Relaxed structures from a DFT study of Cd on Ti's site in SrTiO3 (Pm-3m)

They can include metastable forms and reference structures, such as a clean host or a free molecule. Learned potentials proposed many of the starting structures, and made any amorphous part.

A periodic cell (CdO36Sr12Ti11, charge -2), relaxed in r2SCAN with forces of up to 0.14 eV/Å left:
60
Lattice="3.9067 7.8133 3.9067 3.9067 3.9067 -7.8133 -3.9067 7.8133 -3.9067" pbc="T T T"
O 0.002 9.849 -9.735
O 1.843 7.771 -9.587
Sr -0.01 11.679 -7.858
O 2.015 9.956 -7.825
O 1.861 13.314 -7.647
O 2.069 15.604 -6.074
O 2.086 7.817 -6.048
O 0.03 9.635 -5.977
O 3.736 5.623 -5.945
Ti 1.938 5.853 -5.866
Ti -1.94 9.765 -5.869
Ti 1.962 9.781 -5.871
Ti 5.855 9.769 -5.859
O 3.902 9.957 -5.856
O 3.914 13.551 -5.924
Ti 1.953 13.658 -5.868
O -0.023 6.027 -5.81
O -2.049 7.818 -5.66
O 1.841 11.687 -5.572
O 5.7 7.99 -5.535
O -1.849 10.114 -4.089
Sr 0.036 7.818 -3.954
O 1.963 6.072 -3.906
Sr 3.878 7.786 -3.877
O 1.946 9.538 -3.922
O 5.922 10.048 -3.895
Sr 0.028 11.742 -3.881
Sr 3.923 11.721 -3.936
O 5.765 13.49 -3.923
O 2.001 13.862 -3.88
Sr 3.904 15.611 -3.917
O 1.915 17.374 -3.949
O 2.083 3.923 -2.26
O -1.776 7.625 -2.286
O 2.163 11.723 -2.169
O 0.021 5.651 -1.967
Ti -1.937 5.844 -1.972
Ti 1.957 5.826 -1.958
O 3.944 9.58 -2.029
Cd -1.948 9.761 -1.962
Ti 1.978 9.756 -1.963
Ti 5.85 9.771 -1.971
O 0.016 13.571 -2
Ti 1.972 13.652 -1.953
O 0.01 2.059 -1.905
O 3.891 5.975 -1.856
O 0.182 9.984 -1.874
O 1.835 7.792 -1.78
O 5.663 11.699 -1.755
Sr 0.006 3.886 -0.006
O 1.911 5.65 -0.002
Sr 0.005 7.82 -0.012
Sr 3.918 7.812 -0.009
O 2.075 9.932 0
Sr 0.006 11.707 -0.004
Sr 3.904 11.706 0.013
O 1.913 13.379 -0.027
Sr 0.01 15.623 -0.016
O 2.08 7.84 1.756
Ti 1.96 9.759 1.944

A periodic cell (CdO36Sr12Ti11), relaxed in r2SCAN with forces of up to 0.18 eV/Å left:
60
Lattice="3.9067 7.8133 3.9067 3.9067 3.9067 -7.8133 -3.9067 7.8133 -3.9067" pbc="T T T"
Ti 1.897 9.66 -9.771
Cd 1.957 13.926 -9.754
O 1.913 11.646 -9.684
O 0.551 12.305 -9.681
O 2.247 5.9 -7.768
O 1.882 9.648 -7.822
O -1.805 9.86 -7.847
Sr 3.856 11.793 -7.842
Sr 3.911 15.618 -7.752
O 2.184 13.742 -7.629
Sr -0.053 11.636 -7.542
O 3.873 10.171 -5.983
O 3.913 17.533 -6.003
Ti 1.807 5.904 -5.87
O 0.037 6.106 -5.931
O 5.302 8.069 -5.914
Ti -2.021 9.753 -5.855
Ti 5.752 9.813 -5.871
O 2.296 7.777 -5.817
O 0.033 9.617 -5.777
Ti 1.984 9.764 -5.835
O 1.791 11.72 -5.847
Ti 5.858 13.64 -5.842
Ti 1.947 13.704 -5.825
O 2.009 15.638 -5.748
O 3.968 13.607 -5.624
O -2.103 9.656 -4.063
O 2.041 5.827 -3.958
Sr 0.003 11.762 -3.969
Sr 0.024 3.923 -3.91
O -1.882 5.906 -3.934
Sr -0.076 7.892 -3.86
O 2.154 9.78 -3.932
O 5.762 9.796 -3.914
Sr 3.869 11.722 -3.897
O 1.889 13.581 -3.857
Sr 3.821 15.686 -3.912
Sr 3.897 7.885 -3.779
O 0.168 9.986 -2.18
O 1.797 15.596 -2.084
O -0.028 5.917 -1.95
O 3.9 5.96 -1.97
O 1.888 7.843 -2.021
O 5.74 11.772 -2.001
Ti 1.853 13.659 -1.959
O 1.982 3.945 -1.906
Ti 1.947 5.921 -1.943
Ti 1.962 9.821 -1.935
Ti 5.855 9.821 -1.938
O 2.207 11.752 -1.9
O -0.034 13.448 -1.886
O 3.953 9.675 -1.832
Sr -0.034 3.977 -0.113
O 2.01 5.964 -0.026
Sr 3.881 7.841 -0.026
O 1.799 9.74 -0.003
O 3.908 9.876 1.733
O 1.933 11.7 1.887
O 2.116 7.866 1.962
Sr 3.871 7.713 3.766

A periodic cell (CdO36Sr12Ti11, atomic moments summing to 1.9 μB), relaxed in r2SCAN:
60
Lattice="3.9067 7.8133 3.9067 3.9067 3.9067 -7.8133 -3.9067 7.8133 -3.9067" pbc="T T T"
O 0 9.919 -9.71
Sr 3.86 7.82 -7.855
Sr -0.004 7.813 -7.797
O 2.018 9.607 -7.812
Sr -0.001 11.725 -7.816
Sr 3.903 15.647 -7.769
O 1.809 13.909 -7.69
O 5.579 7.936 -6.065
O 3.776 5.539 -5.959
O 0.016 9.641 -5.975
O 1.814 11.724 -5.978
O 5.721 15.611 -5.972
Ti 1.922 5.872 -5.871
Ti -1.956 9.771 -5.894
Ti 1.941 9.775 -5.859
Ti 5.845 9.791 -5.87
O 3.903 13.546 -5.941
O -0.008 6.002 -5.777
O 2.117 7.802 -5.765
O 3.896 9.966 -5.795
Ti 1.955 13.669 -5.827
O 2.083 15.643 -5.69
O -1.809 9.528 -4.031
O 1.883 2.08 -3.914
O 2.013 5.776 -3.89
O -2.024 5.975 -3.907
Sr 0.017 7.782 -3.916
Sr 3.888 7.841 -3.902
O 5.929 9.651 -3.906
O 1.892 9.849 -3.925
Sr 0 11.715 -3.906
Sr 3.895 11.725 -3.901
O 2.02 13.545 -3.899
O 5.748 13.779 -3.915
O 1.823 15.609 -2.123
O 0.009 5.658 -2.019
Ti 1.963 5.851 -1.955
O 1.782 7.823 -2.049
O 3.913 9.618 -2.037
Cd -1.953 9.766 -1.954
Ti 5.876 9.772 -1.966
O 5.658 11.703 -2.044
O -0.001 13.52 -2.009
O 0.002 2.079 -1.872
Ti -1.939 5.834 -1.943
Ti 1.986 9.75 -1.944
O 0.13 10.096 -1.856
O 2.153 11.734 -1.863
Ti 1.937 13.669 -1.941
O 2.09 3.901 -1.835
O 3.888 5.986 -1.841
O -1.675 7.69 -1.747
O 1.889 6.018 -0.002
Sr 0.044 7.804 0.042
Sr 3.911 7.813 -0.017
O 2.063 9.658 0.008
Sr 3.917 11.715 -0.007
Sr 0.002 15.607 -0.044
Ti 1.953 9.766 1.952
O 2.09 7.828 2.065

A periodic cell (CdO36Sr12Ti11, charge +2), relaxed in r2SCAN with forces of up to 0.31 eV/Å left:
60
Lattice="3.9067 7.8133 3.9067 3.9067 3.9067 -7.8133 -3.9067 7.8133 -3.9067" pbc="T T T"
Ti 1.914 9.659 -9.791
O 0.576 12.285 -9.714
O 1.92 11.715 -9.637
O 2.226 5.877 -7.763
O 1.882 9.724 -7.823
O -1.819 9.841 -7.845
Sr 3.885 11.779 -7.821
Sr 3.926 15.616 -7.75
O 2.128 13.712 -7.641
Sr -0.035 11.657 -7.542
O 3.882 10.064 -5.979
O 3.914 17.551 -5.974
Ti 1.794 5.887 -5.882
O 0.021 6.06 -5.915
O 2.212 7.801 -5.851
O 5.199 8.028 -5.864
Ti -2.014 9.754 -5.875
Ti 5.798 9.802 -5.872
Ti 5.856 13.64 -5.857
O 0.024 9.678 -5.771
Ti 1.966 9.736 -5.83
O 1.895 11.728 -5.797
Ti 1.962 13.719 -5.828
O 2.006 15.652 -5.776
O 3.959 13.65 -5.637
O -2.14 9.723 -4.061
O 2.074 5.88 -3.973
Sr 0.017 11.763 -3.978
Sr 0.035 3.902 -3.914
O -1.918 5.926 -3.92
Sr -0.053 7.883 -3.877
O 2.135 9.753 -3.924
O 5.777 9.807 -3.916
Sr 3.875 11.713 -3.913
Sr 3.845 15.678 -3.911
Sr 3.892 7.871 -3.754
O 1.881 13.649 -3.848
O 0.18 9.99 -2.178
O 1.95 3.944 -1.972
O -0.029 5.937 -1.966
O 1.914 7.836 -1.972
Cd -1.899 10.034 -1.953
O 5.787 11.777 -1.974
Ti 1.874 13.638 -1.952
O 1.823 15.612 -2.043
Ti 1.944 5.911 -1.944
O 3.913 5.92 -1.946
Ti 1.979 9.807 -1.935
Ti 5.871 9.817 -1.95
O 2.184 11.764 -1.917
O -0.054 13.44 -1.901
O 3.951 9.709 -1.84
Sr -0.034 3.967 -0.13
O 1.995 5.884 -0.028
Sr 3.888 7.833 -0.031
O 1.809 9.77 0.007
O 3.891 9.832 1.747
O 2.046 7.841 1.923
O 1.928 11.717 1.918
Sr 3.845 7.712 3.726

A periodic cell (CdO36Sr12Ti11, charge -1, atomic moments summing to 0.9 μB), relaxed in r2SCAN with forces of up to 0.14 eV/Å left:
60
Lattice="3.9067 7.8133 3.9067 3.9067 3.9067 -7.8133 -3.9067 7.8133 -3.9067" pbc="T T T"
O -0.004 9.879 -9.763
O 1.981 9.895 -7.825
Sr 0.011 11.676 -7.829
Sr 3.903 11.712 -7.812
O 1.919 13.379 -7.676
O 2.133 7.794 -6.009
O 2.076 15.615 -6.035
O 3.786 5.543 -5.872
Ti 1.928 5.872 -5.874
O -0.003 6.001 -5.859
O 0.024 9.589 -5.929
Ti -1.951 9.745 -5.892
Ti 1.958 9.787 -5.852
Ti 5.83 9.776 -5.876
O 3.888 10.012 -5.872
O 3.902 13.521 -5.855
Ti 1.952 13.672 -5.844
O -2.074 7.805 -5.705
O 5.707 15.576 -5.718
O 5.617 7.99 -5.616
O 1.776 11.694 -5.649
O -1.917 10.04 -4.063
Sr 0.026 7.807 -3.959
O 1.94 6.041 -3.904
Sr 3.882 7.796 -3.873
O 1.965 9.566 -3.927
O 5.881 10 -3.89
Sr -0.009 11.745 -3.908
Sr 3.921 11.728 -3.918
O 5.843 13.512 -3.912
O 1.96 13.832 -3.896
Sr 3.905 15.614 -3.92
O 1.947 17.402 -3.937
O 2.129 3.915 -2.182
O -1.714 7.619 -2.22
O 2.139 11.719 -2.145
O 0.006 2.087 -1.976
O 0.018 5.595 -1.957
Ti -1.921 5.833 -1.953
Ti 1.949 5.817 -1.977
O 3.908 9.601 -1.975
Ti 1.985 9.729 -1.953
Cd -1.951 9.758 -1.962
Ti 5.88 9.776 -1.984
O 0.123 10.079 -1.958
O 0.006 13.542 -1.975
O 3.881 6.022 -1.903
Ti 1.938 13.643 -1.939
O 1.766 7.815 -1.825
O 5.671 11.699 -1.78
Sr 0.004 3.893 -0.017
O 1.925 5.715 -0.006
Sr 3.913 7.806 -0.002
O 1.973 9.908 -0.011
Sr -0.002 11.723 -0.003
Sr 3.895 11.692 -0.004
O 1.934 13.42 -0.034
Sr 0.005 15.606 -0.014
O 2.107 7.845 1.793
Ti 1.955 9.757 1.947

A periodic cell (CdO36Sr12Ti11, charge +1, atomic moments summing to 0.9 μB), relaxed in r2SCAN with forces of up to 0.30 eV/Å left:
60
Lattice="3.9067 7.8133 3.9067 3.9067 3.9067 -7.8133 -3.9067 7.8133 -3.9067" pbc="T T T"
Ti 1.904 9.626 -9.805
O 0.553 12.306 -9.705
O 1.836 11.686 -9.582
O 2.237 5.874 -7.77
O 1.871 9.714 -7.836
O -1.809 9.84 -7.843
Sr 3.885 11.78 -7.806
Sr 3.896 15.609 -7.758
O 2.129 13.725 -7.639
Sr -0.067 11.645 -7.516
O 3.869 10.116 -5.975
O 3.913 17.547 -6
Ti 1.803 5.894 -5.88
O 0.029 6.063 -5.93
O 2.234 7.797 -5.854
O 5.297 8.016 -5.882
Ti -2.03 9.733 -5.859
Ti 5.744 9.779 -5.868
Ti 5.856 13.621 -5.858
O 0.015 9.653 -5.764
Ti 1.979 9.766 -5.826
O 1.816 11.721 -5.827
Ti 1.948 13.703 -5.83
O 2.01 15.643 -5.768
O 3.958 13.624 -5.635
O -2.158 9.674 -4.056
O 2.054 5.866 -3.968
Sr -0.004 11.767 -3.974
Sr 0.039 3.91 -3.917
O -1.898 5.947 -3.915
Sr -0.025 7.876 -3.897
O 2.14 9.765 -3.922
O 5.762 9.796 -3.916
Sr 3.871 11.717 -3.902
O 1.878 13.602 -3.855
Sr 3.84 15.678 -3.905
Sr 3.899 7.862 -3.774
O 0.174 9.955 -2.195
O 1.806 15.595 -2.071
O -0.039 5.945 -1.959
O 3.896 5.938 -1.956
O 1.899 7.843 -1.986
Cd -1.885 9.993 -1.957
O 5.779 11.772 -1.983
Ti 1.852 13.647 -1.971
O 1.952 3.944 -1.936
Ti 1.944 5.918 -1.938
Ti 1.984 9.812 -1.928
Ti 5.866 9.81 -1.936
O 2.179 11.756 -1.885
O -0.047 13.454 -1.888
O 3.951 9.701 -1.832
Sr -0.027 3.967 -0.115
O 1.989 5.913 -0.025
Sr 3.882 7.819 -0.042
O 1.786 9.758 0.004
O 3.891 9.843 1.725
O 2.08 7.843 1.933
O 1.933 11.702 1.906
Sr 3.842 7.697 3.718

A periodic cell (CdO36Sr12Ti11), relaxed in r2SCAN with forces of up to 0.25 eV/Å left:
60
Lattice="3.9067 7.8133 3.9067 3.9067 3.9067 -7.8133 -3.9067 7.8133 -3.9067" pbc="T T T"
O 0.024 9.772 -9.761
Cd 1.802 13.657 -9.762
O 1.901 7.786 -9.644
O 2.014 9.88 -7.803
O 1.815 13.418 -7.658
Sr 0.068 11.55 -7.648
O 2.338 7.811 -5.998
O 2.018 15.628 -6.029
Ti 1.842 6.052 -5.87
O 0.057 9.58 -5.87
Ti -1.962 9.721 -5.879
Ti 5.798 9.775 -5.887
O 3.902 10.082 -5.851
O 3.903 13.573 -5.891
O 3.384 4.808 -5.807
O 0.025 6.024 -5.824
Ti 2.003 9.797 -5.826
Ti 1.946 13.613 -5.841
O 2.088 4.011 -5.676
O -2.04 7.807 -5.744
O 5.563 7.973 -5.664
O 1.796 11.697 -5.602
O -2.037 9.993 -4.061
Sr 3.904 15.636 -3.964
O 2 6.122 -3.918
Sr -0.025 7.859 -3.87
O 2.018 9.562 -3.919
O 5.907 9.977 -3.897
Sr -0.074 11.706 -3.886
Sr 3.938 11.747 -3.927
O 5.854 13.604 -3.894
O 2.022 13.869 -3.894
O 1.999 17.453 -3.944
Sr 3.9 7.86 -3.79
O -1.821 7.651 -2.197
O 2.099 11.757 -2.181
O 2.078 3.935 -2.147
O 0.01 2.044 -2.041
O 0.043 5.747 -2.018
Ti -1.944 5.852 -1.984
Ti 1.985 5.854 -1.985
Ti 5.917 9.661 -1.986
Ti 1.949 9.788 -1.956
O 0.127 9.939 -1.972
O 4.013 9.869 -1.953
O -0.006 13.56 -2.01
Ti 1.905 13.628 -1.982
O 3.901 5.962 -1.831
O 1.953 7.858 -1.798
Sr 0.023 3.968 -0.149
Sr 0.016 7.833 -0.053
O 1.923 13.447 -0.053
Sr 0.021 15.532 -0.149
O 1.887 5.755 -0.008
Sr 3.909 7.819 -0.003
O 1.977 9.953 -0.018
Sr -0.003 11.681 -0.03
Sr 3.908 11.708 0.004
O 2.095 7.866 1.813
Ti 1.965 9.773 1.929

A periodic cell (CdO78Sr26Ti25, atomic moments summing to 1.9 μB), relaxed in r2SCAN:
130
Lattice="11.72 3.9067 0 0 11.72 -3.9067 3.9067 0 11.72" pbc="T T T"
O 1.81 7.806 -2.098
O 3.916 9.565 -1.999
Ti 1.957 9.73 -1.952
Ti 5.855 9.762 -1.953
Ti 9.761 9.786 -1.965
O 5.695 11.715 -2.009
O 7.823 13.491 -2.024
Ti 9.773 13.685 -1.961
O 5.99 7.808 -1.89
O 7.811 9.892 -1.918
O 9.899 11.724 -1.876
O 11.717 13.827 -1.912
O 2.225 11.59 -1.752
O 2.082 1.734 -0.131
O 5.815 1.998 -0.012
Sr 3.908 3.898 0.002
Sr 7.8 3.906 -0.027
O 5.909 5.795 0.001
O 9.649 5.941 -0.01
O 1.914 6.038 -0.007
Sr 3.921 7.803 0.005
Sr 7.798 7.823 0.002
Sr 11.664 7.82 -0.042
O 1.989 9.589 0.008
O 9.795 9.702 0.002
O 5.831 9.834 -0.003
Sr 3.961 11.711 0.042
Sr 7.831 11.711 -0.001
Sr 11.703 11.731 -0.003
O 9.716 13.737 -0.001
O 1.681 4.035 1.751
O 9.544 3.896 1.895
O 11.586 5.56 1.854
O 3.908 5.708 1.911
O 5.728 7.81 1.873
O 7.815 9.644 1.917
Ti 1.955 9.77 1.946
O 9.637 11.725 1.892
O 11.727 13.571 1.899
Ti 5.9 1.942 1.95
Cd 1.953 1.953 1.954
O 6.077 3.917 2.012
Ti 1.946 5.894 1.954
Ti 5.852 5.85 1.959
Ti 9.727 5.866 1.956
O 7.802 6.041 2.022
O 9.928 7.817 2.007
Ti 5.866 9.748 1.965
Ti 9.772 9.771 1.952
O 3.91 9.882 1.985
O 11.709 9.967 2
O 5.965 11.718 2.036
Ti 9.768 13.675 1.956
O 4.039 2.254 2.053
O 2.094 7.82 2.099
O 5.976 1.868 3.916
Sr 3.914 3.925 3.948
Sr 7.824 3.906 3.933
Sr 11.717 3.914 3.906
O 1.993 5.744 3.918
O 9.81 5.814 3.918
O 5.804 5.934 3.907
Sr 3.92 7.815 3.927
Sr 7.815 7.818 3.927
Sr 11.704 7.845 3.918
O 5.903 9.655 3.898
O 9.728 9.81 3.906
Sr 3.902 11.713 3.896
Sr 7.83 11.708 3.9
Sr 11.718 11.739 3.916
O 9.857 13.621 3.898
O 13.627 13.776 3.905
O 1.822 2.171 4.038
O 13.582 3.902 5.749
O 5.779 11.706 5.689
O 3.914 1.863 5.802
Ti 5.871 1.951 5.847
O 5.779 3.906 5.774
O 7.808 5.778 5.811
O 9.691 7.814 5.813
O 3.909 9.692 5.813
O 11.72 9.696 5.821
O 13.596 11.724 5.774
Ti 13.663 13.676 5.85
O 7.822 2.058 5.945
O 9.856 3.909 5.913
O 3.903 5.935 5.907
Ti 5.868 5.857 5.869
Ti 9.776 5.86 5.867
Ti 13.672 5.862 5.901
O 5.936 7.808 5.946
Ti 5.858 9.769 5.86
O 7.813 9.836 5.898
Ti 9.766 9.765 5.86
Ti 13.676 9.761 5.86
O 9.84 11.718 5.906
Ti 9.752 13.674 5.854
O 11.723 13.753 5.907
O 11.705 5.936 5.986
O 13.754 7.827 6.031
O 5.788 2.064 7.798
Sr 3.912 3.913 7.824
Sr 7.819 3.912 7.815
Sr 11.71 3.901 7.813
O 13.743 5.748 7.829
O 5.907 5.758 7.815
O 9.673 5.914 7.823
Sr 3.892 7.811 7.791
Sr 7.812 7.794 7.805
Sr 11.703 7.824 7.821
O 9.805 9.721 7.813
O 5.819 9.881 7.802
O 13.63 9.879 7.821
Sr 3.9 11.701 7.771
Sr 7.826 11.685 7.801
Sr 11.718 11.714 7.79
O 13.728 13.602 7.812
O 7.825 1.876 9.64
Ti 5.858 1.949 9.726
O 9.676 3.904 9.715
O 3.902 5.743 9.735
O 11.71 5.755 9.682
O 13.568 7.815 9.686
O 3.898 2.042 9.825
Ti 5.856 5.857 9.777
Ti 9.763 5.859 9.767
Ti 13.66 5.859 9.78
O 7.805 5.964 9.823
O 5.95 3.911 9.878
O 13.753 3.906 9.852

A periodic cell (CdO78Sr26Ti25), relaxed in r2SCAN:
130
Lattice="11.72 3.9067 0 0 11.72 -3.9067 3.9067 0 11.72" pbc="T T T"
O 2.126 11.559 -2.19
O 9.79 11.719 -2.078
O 3.954 9.658 -1.959
Ti 9.764 9.715 -1.968
Ti 1.962 9.771 -1.953
Ti 5.856 9.78 -1.952
Ti 9.815 13.557 -1.961
O 7.83 9.806 -1.931
O 5.883 11.743 -1.853
O 11.747 13.669 -1.933
O 7.934 13.795 -1.943
O 1.939 7.777 -1.838
O 1.811 2.15 -0.146
Sr 7.763 7.84 -0.062
Sr 11.74 7.888 -0.115
Sr 3.892 3.898 -0.016
Sr 7.822 3.9 -0.032
O 1.926 5.741 0.002
O 9.771 5.821 0.023
O 5.869 5.979 0.005
Sr 3.915 7.819 -0.017
O 5.861 9.675 -0.002
O 1.99 9.888 0.021
O 9.803 9.891 0.009
Sr 3.91 11.728 -0.017
Sr 7.821 11.726 -0.007
Sr 11.772 11.724 -0.002
O 9.809 13.557 0.015
O 6.03 3.954 1.831
O 2.133 7.847 1.84
O 6.012 11.714 1.834
O 3.889 5.701 1.945
Ti 5.78 5.849 1.95
Ti 9.642 6.06 1.948
O 10.127 7.824 1.861
O 7.85 9.57 1.922
Cd 1.831 1.938 1.964
Ti 5.868 1.992 1.958
O 4.052 2.132 1.96
O 11.175 4.787 2.011
Ti 1.896 5.858 1.964
O 7.819 6.046 1.972
O 5.717 7.814 2.045
Ti 1.992 9.736 1.985
Ti 5.873 9.755 1.958
Ti 9.78 9.843 1.955
O 3.935 9.918 1.976
O 11.705 10.076 1.978
O 11.731 13.55 1.978
Ti 9.754 13.681 1.97
O 9.892 4.002 2.102
O 9.578 11.729 2.082
O 1.622 4.06 2.154
O 5.928 2.066 3.905
Sr 3.89 3.891 3.916
Sr 7.801 3.911 3.939
O 5.84 5.746 3.891
O 9.783 6.053 3.911
Sr 3.912 7.809 3.921
O 9.759 9.649 3.909
O 5.917 9.868 3.89
O 13.693 9.958 3.94
Sr 3.92 11.712 3.904
Sr 7.79 11.73 3.943
Sr 11.716 11.749 3.941
O 13.695 13.513 3.936
O 9.78 13.785 3.915
Sr 7.775 7.851 3.954
Sr 11.696 7.868 4.04
O 1.809 1.737 4.07
Sr 11.772 3.78 4.117
O 5.918 7.802 5.702
O 3.913 1.857 5.846
O 9.843 3.912 5.761
O 7.812 5.791 5.829
O 13.744 7.822 5.757
O 3.926 9.722 5.827
O 9.81 11.724 5.757
Ti 5.871 1.937 5.856
O 7.83 2.084 5.866
O 5.78 3.908 5.948
Ti 5.87 5.848 5.857
Ti 13.667 5.83 5.889
O 3.91 5.923 5.885
Ti 9.776 5.873 5.865
Ti 5.871 9.745 5.867
O 11.723 9.724 5.863
O 7.824 9.814 5.881
Ti 9.762 9.776 5.871
Ti 13.691 9.762 5.858
O 5.845 11.709 5.938
Ti 13.675 13.642 5.867
Ti 9.764 13.684 5.875
O 11.74 13.723 5.863
O 11.687 5.934 5.968
O 9.711 7.826 6
O 13.633 11.727 6.047
O 13.583 3.887 6.094
Sr 3.961 11.63 7.665
O 5.878 1.836 7.772
Sr 3.912 3.895 7.79
Sr 7.808 3.912 7.809
O 9.702 5.749 7.83
O 5.898 5.995 7.794
Sr 3.939 7.778 7.804
Sr 7.825 7.808 7.828
Sr 11.721 7.809 7.823
O 5.848 9.566 7.779
O 13.662 9.647 7.828
O 9.788 9.897 7.819
Sr 7.842 11.732 7.802
Sr 11.712 11.705 7.811
O 9.837 13.567 7.808
O 13.732 13.814 7.828
Sr 11.709 3.911 7.852
O 13.656 6.009 7.851
O 5.899 3.921 9.574
O 3.889 1.985 9.676
O 13.727 3.908 9.677
O 3.906 5.825 9.739
O 9.855 7.808 9.66
O 7.824 1.917 9.786
Ti 5.853 1.967 9.753
O 11.72 5.797 9.767
Ti 13.689 5.84 9.76
Ti 5.88 5.872 9.758
O 7.82 5.889 9.81
Ti 9.772 5.864 9.767
O 9.739 3.903 9.888
O 13.631 7.823 9.897

A periodic cell (CdO36Sr12Ti11, charge +1, atomic moments summing to 1 μB), relaxed in r2SCAN with forces of up to 0.17 eV/Å left:
60
Lattice="3.9067 7.8133 3.9067 3.9067 3.9067 -7.8133 -3.9067 7.8133 -3.9067" pbc="T T T"
O 0.029 9.808 -9.762
Cd 1.832 13.657 -9.762
O 1.896 7.804 -9.674
O 1.981 9.849 -7.795
O 1.778 13.48 -7.707
Sr 0.055 11.571 -7.637
O 2.314 7.809 -5.969
O 2.036 15.63 -6
Ti 1.835 6.044 -5.876
Ti -1.967 9.734 -5.908
Ti 5.811 9.785 -5.9
O 3.915 10.044 -5.866
O 3.903 13.575 -5.914
O 3.365 4.789 -5.823
O 0.02 6.027 -5.839
O 0.047 9.609 -5.817
Ti 2 9.792 -5.823
Ti 1.951 13.622 -5.827
O 2.076 3.999 -5.712
O 5.538 7.923 -5.709
O 1.827 11.709 -5.657
O -2.132 9.901 -4.01
Sr 3.899 15.637 -3.956
O 1.988 6.073 -3.915
Sr -0.018 7.853 -3.873
O 2.045 9.604 -3.914
O 5.913 9.925 -3.905
Sr -0.056 11.705 -3.904
Sr 3.938 11.733 -3.932
O 5.852 13.63 -3.906
O 2.013 13.837 -3.919
O 2.023 17.471 -3.919
Sr 3.902 7.855 -3.79
O 2.068 3.917 -2.085
O -1.758 7.696 -2.113
O 2.131 11.769 -2.134
O 0.007 2.044 -2.048
Ti -1.961 5.837 -1.966
O 0.033 5.76 -1.997
Ti 1.976 5.868 -1.984
Ti 5.913 9.664 -2.002
Ti 1.954 9.795 -1.954
O 0.139 9.967 -1.989
O -0.002 13.539 -2.009
Ti 1.91 13.636 -1.972
O 3.904 5.949 -1.852
O 4.027 9.862 -1.935
O 1.876 15.619 -1.883
O 1.951 7.853 -1.819
Sr 0.033 15.542 -0.174
Sr 0.017 3.974 -0.136
Sr 0.011 7.828 -0.052
O 1.912 5.77 -0.003
Sr 3.904 7.824 -0.007
O 1.979 9.928 -0.015
Sr 0.009 11.686 -0.03
Sr 3.904 11.718 0.003
O 1.929 13.516 -0.04
O 2.095 7.844 1.838
Ti 1.96 9.769 1.926

A periodic cell (CdO78Sr26Ti25, charge -2), relaxed in r2SCAN:
130
Lattice="11.72 3.9067 0 0 11.72 -3.9067 3.9067 0 11.72" pbc="T T T"
O 2.14 11.531 -2.269
O 9.892 11.698 -2.068
O 3.929 9.558 -1.973
Ti 1.957 9.756 -1.954
Ti 9.766 9.757 -1.965
O 7.855 13.48 -2.014
Ti 9.754 13.677 -1.967
Ti 5.844 9.767 -1.943
O 7.814 9.86 -1.926
O 5.746 11.697 -1.854
O 11.719 13.768 -1.915
O 1.836 7.764 -1.782
O 2.054 2.259 -0.18
Sr 3.948 3.925 0.007
Sr 7.827 3.893 -0.027
O 1.916 5.668 -0.002
O 9.642 5.741 -0.007
O 5.89 5.971 -0.005
Sr 3.916 7.807 0.002
Sr 7.809 7.816 0.011
Sr 11.719 7.797 0.004
O 5.836 9.642 -0.005
O 9.793 9.889 0.007
O 1.991 9.957 0.004
Sr 3.908 11.734 -0.003
Sr 7.822 11.716 -0.011
Sr 11.709 11.726 0
O 9.738 13.562 0.007
O 6.081 3.927 1.827
O 2.07 7.861 1.784
O 5.969 11.723 1.793
O 11.54 5.65 1.867
O 3.91 5.765 1.917
Ti 9.743 5.847 1.945
O 9.884 7.833 1.855
O 7.815 9.67 1.927
Ti 9.783 9.765 1.944
O 11.726 13.589 1.91
Cd 1.955 1.953 1.955
Ti 5.887 1.963 1.962
O 4.09 2.16 2.044
Ti 1.948 5.871 1.956
Ti 5.875 5.855 1.965
O 7.775 6.051 2.012
Ti 1.957 9.776 1.951
Ti 5.864 9.771 1.964
O 3.914 9.898 1.982
O 11.699 9.973 1.974
Ti 9.76 13.662 1.956
O 9.548 3.884 2.081
O 5.738 7.832 2.07
O 9.634 11.737 2.07
O 1.77 4.095 2.272
O 5.99 2.067 3.915
Sr 3.913 3.919 3.91
Sr 7.801 3.918 3.935
Sr 11.679 3.886 3.903
O 5.802 5.715 3.901
O 9.775 5.967 3.928
Sr 3.921 7.826 3.899
Sr 7.822 7.827 3.899
Sr 11.68 7.8 3.949
O 9.741 9.664 3.91
O 5.896 9.918 3.896
O 13.707 10.039 3.944
Sr 3.909 11.718 3.916
Sr 7.804 11.717 3.898
Sr 11.709 11.733 3.906
O 13.65 13.48 3.929
O 9.856 13.782 3.903
O 1.855 1.642 4.09
O 5.954 7.808 5.645
O 13.754 7.823 5.703
O 3.918 1.874 5.824
O 9.858 3.913 5.758
O 7.8 5.769 5.83
O 3.914 9.675 5.818
O 11.72 9.671 5.837
Ti 13.68 9.773 5.837
O 9.863 11.714 5.759
Ti 5.862 1.95 5.865
O 7.829 2.075 5.934
Ti 13.67 5.841 5.873
Ti 5.864 5.875 5.867
Ti 9.77 5.855 5.867
O 3.902 5.95 5.902
Ti 5.856 9.759 5.882
Ti 9.767 9.764 5.861
O 7.816 9.86 5.885
Ti 9.762 13.677 5.855
Ti 13.672 13.656 5.852
O 11.736 13.761 5.893
O 5.77 3.913 5.982
O 11.693 5.965 5.972
O 9.67 7.817 5.963
O 5.782 11.708 6.017
O 13.589 3.889 6.146
O 13.583 11.723 6.077
O 5.819 1.78 7.772
Sr 3.908 3.906 7.804
Sr 7.829 3.906 7.798
Sr 11.704 3.906 7.831
O 9.679 5.75 7.82
O 5.885 6.05 7.793
Sr 3.895 7.799 7.82
Sr 7.824 7.799 7.816
Sr 11.73 7.814 7.823
O 5.827 9.494 7.777
O 13.641 9.613 7.825
O 9.794 9.866 7.812
Sr 3.905 11.706 7.811
Sr 7.854 11.731 7.771
Sr 11.713 11.703 7.821
O 9.759 13.563 7.794
O 13.736 13.818 7.82
O 13.715 6.032 7.856
O 5.947 3.922 9.486
O 13.766 3.897 9.644
O 7.841 1.847 9.655
O 3.902 5.725 9.74
O 11.706 5.736 9.697
O 9.9 7.794 9.652
O 3.897 2.031 9.804
Ti 5.864 1.972 9.755
Ti 5.857 5.85 9.771
O 7.809 5.943 9.814
Ti 9.773 5.87 9.768
Ti 13.674 5.858 9.763
O 9.676 3.898 9.871
O 13.567 7.807 9.929
